First-principles data

Calculations on Mn substituting for Bi (site 2 of 3) in Bi2Te [P-3m1] (1 in 24) with SOGGA (remark: doubtful: the moment doesn't fit the electron count, so bands are partly filled on this k-mesh) yield a net μ_spin per cell of 4.665 Bohr magnetons and a largest on-site spin moment of 4.201 Bohr magnetons.

With PBEsol, we obtain for Mg2Cd2Zn4Te3Se5 [Pm] a formation energy per atom of -0.62 eV atom⁻¹.

Calculations on As substituting for Sn in RhSn2 [I4/mcm] (1 in 16) with HSE06 yield a density of electronic states g(E) within roughly 0.4 eV on either side of the Fermi level of 0.316 states/eV per atom.

With r2SCAN+SOC, we obtain for a neutral Mg-on-Pt antisite defect (site 3 of 5) in Mg3ScPt12 [P4/mmm] (32-atom cell, from the pure elements) (remark: doubtful: it includes the strain energy of another functional's geometry) a formation energy E_f of -0.70 eV.

With PET-OMat-S (machine-learned potential), we obtain for Ta4CoIr5Al6 [I-42m] a Voigt–Reuss–Hill shear modulus of 60.01 GPa, a Young's modulus E in the Hill approximation of 162.9 GPa, a max. Γ phonon freq. (computed cell) of 368.9 1/cm, an enthalpy of mixing ΔH_mix from the P-4m2 end members Ta2Co3Al3 and Ta2Ir3Al3 of -0.141 meV per atom, a Poisson's ratio (Hill) of 0.357 and a polycrystalline longitudinal sound velocity of 4.562 km/s.

Calculations on Pt2BiSe3 [R-3m] with HSE06+D3(BJ) yield a density of electronic states g(E) within roughly 0.4 eV on either side of the Fermi level of 0.358 states/eV per atom.

With r²SCAN, we obtain for SnGe5C2 [P1] a lattice parameter along the a axis of 3.707 Å, a b of 6.299 Å and a c-axis lattice parameter of 6.506 Å.

With vdW-DF2, we obtain for the (11-20) surface of Ru3RhCo3 [R3m] (3.9 Å film) a work function of 4.38 eV.

With HSE06, we obtain for Zr6Ga2P [P-62m] a volume of 19.9 Å³/atom.

Calculations on a (11-20)-oriented surface of CaPtP [P-6m2] (16.1 Å film) with HSE06 yield a work function of 3.89 eV.

With r²SCAN, we obtain for LaRuAsO [P4/nmm] a lattice parameter along the a axis of 4.124 Å, a c-axis lattice parameter of 8.570 Å, a calculated density of 7.538 g/cm3, an average nearest-neighbour interatomic distance of 2.404 Å and a minimum interatomic distance of 2.385 Å. Experimentally, it has a = 4.12, c = 8.491 Å (ZrCuSiAs type, tetragonal, 300 K, powder XRD).

Calculations on a (001)-oriented surface of YIrGa [Pnma] (7.7 Å film) with PBEsol yield a work function of 3.05 eV.

Calculations on a neutral Ni-on-Rh antisite defect in RhFeNi2O6 [R3] (40-atom cell, from the pure elements) with PBEsol (remark: doubtful) yield a formation energy E_f of -0.38 eV.

With HISS, we obtain for a Hf atom occupying a La lattice site (next to 4 Ag, 6 La and 4 Mg) in Mg2La3Ag [C2/m] (1 in 12) a density of electronic states g(E) within roughly 0.4 eV on either side of the Fermi level of 0.826 states/eV per atom.

With PBEsol, we obtain for Ga5AlP2Sb4 [P1] a calculated largest energy gap near the Fermi level of 0.545 eV and a calculated occupied-unoccupied gap of 0.545 eV.

With HSE06, we obtain for a (11-20)-oriented surface of CaTlSbCl6 [P312] (3.5 Å film) a calculated minimum direct band gap of 3.311 eV.